Calculated properties

According to EAM (force field), AlCuTi2 (#47) (remark: doubtful: it relaxed to a cell whose proportions differ from the given one's by over 8%) has an average volume per atom of 16.1 Å³/atom.
According to r2SCAN+SOC, PtNi3Rh4Ge4 (#215) (at 12 GPa) has an average volume per atom of 14.0 Å³/atom.
At the PBEsol level, ZnHg2SnTe4 (#160) shows an average volume per atom of 35.1 Å³/atom.
According to MACE-MPA-0 (machine-learned potential), NiAl5 (P-3m1) has an average volume per atom of 15.2 Å³/atom.
According to MACE-MPA-0+D3(BJ) (machine-learned potential), CH3Cl3Sn (#62) has an average volume per atom of 20.9 Å³/atom. Experiment gives CH3Cl3Sn (Pnma) a volume of 20.38 Å³/atom (293 K, diffraction).
According to r2SCAN, Ir2Cu3Al3 (P3m1) (+1.5% biaxial strain in the (0001) plane) has an average volume per atom of 14.6 Å³/atom.
According to vdW-DF-C09, Y2C electride (#166) has an average volume per atom of 22.1 Å³/atom. As measured, it has a volume of 22.71 Å³/atom (diffraction).
At the rVV10 level, C18H16N2O4 (#2) (at 3 GPa) shows an average volume per atom of 8.2 Å³/atom. Experiment gives C18H16N2O4 (P-1) at ambient pressure a volume of 9.92 Å³/atom (293 K, diffraction).
At the rev-vdW-DF2 level, InGaAlTe3 (Cm) shows an average volume per atom of 32.5 Å³/atom.
At the r2SCAN level, Mg2PdIr2MnTi2 (#115) shows an average volume per atom of 15.2 Å³/atom.
At the r2SCAN level, Fe3Si2 (R-3m) (-2.25% biaxial strain in the (0001) plane) (remark: doubtful) shows an average volume per atom of 12.4 Å³/atom.
According to PET-OMat-S (machine-learned potential), Al5LiIr6 (#65) (+1% uniaxial strain along [001]) has an average volume per atom of 13.5 Å³/atom.
At the rSCAN level, RhSi2 (#225) shows an average volume per atom of 15.1 Å³/atom.
At the r2SCAN level, GaMg (#12) (+0.8% uniaxial strain along [001]) (remark: doubtful: the cells may differ in a second way, such as a distortion that only some of them made, so their differences needn't come from the stated change) shows an average volume per atom of 18.9 Å³/atom. Measurements on unstrained GaMg (I41/a) find a volume of 19.16 Å³/atom (diffraction).
At the PBEsol level, Ti3TaC2Ge2 (#25) (+0.8% uniaxial strain along [001]) shows an average volume per atom of 14.0 Å³/atom.
At the r2SCAN level, Pb2CuWO6 (C2/m) shows an average volume per atom of 13.0 Å³/atom.